r²SCAN+U predicts that La₂NpO₄S (P4/mmm) has a formation energy of -3.52 eV/atom.
r²SCANh gives barium aluminate (P-31m) a formation energy of -3.34 eV/atom. Experiment gives BaAl2O4 (P63) a formation enthalpy of -2324 kJ/mol, or -3.441 eV/atom (298 K, Kubaschewski's thermochemical tables).
DFT-PBEsol predicts that ThIrPd₂ (P4/mmm) has a formation energy of -0.81 eV/atom.
r²SCAN+rVV10 predicts that Rb2Tl2PdSn2Te9 (Fmmm) has a formation energy of -0.49 eV/atom.
r²SCAN+rVV10 predicts that PdSi₄O₉N₂ (P-1) has a formation energy of -2.25 eV/atom.
r²SCAN+U gives K₄Cu₃O₂(BO₃) (P2₁/m) a formation energy of -1.53 eV/atom.
r²SCAN+rVV10 gives CsSrAsSe₄ (P2₁2₁2₁) a formation energy of -1.13 eV/atom.
r²SCAN+rVV10 gives Bi₂Mg₂Te₅ (P-3m1) a formation energy of -0.59 eV/atom.
DFT (r2SCAN) gives Li2Mg12ScAlO16 (R-3m) a formation energy of -2.99 eV/atom.
r²SCAN+rVV10 gives AgCuInGaTe4 (I-4) a formation energy of -0.32 eV/atom.
r²SCAN+U predicts that TiVO2 (Pbcm) has a formation energy of -2.31 eV/atom.
DFT (r2SCAN) gives CsNbO2F2 (Pc) a formation energy of -3.12 eV/atom.
DFT (r2SCAN) gives ZrCdTl₆ (P4/mmm) a formation energy of 0.06 eV/atom.
r²SCAN+rVV10 predicts that indium(III) telluride (Cm) has a formation energy of -0.38 eV/atom. In experiments on In2Te3 (cubic, F-43m), the formation enthalpy is -191.6 kJ/mol (298 K).
DFT (r2SCAN) predicts that B2 YRh (Pm-3m) has a formation energy of -0.88 eV/atom. Experimentally, it has a formation enthalpy of -152 kJ/mol.
DFT (r2SCAN) predicts that Ca2CrHf4V2Si3O24 (C2) has a formation energy of -3.10 eV/atom.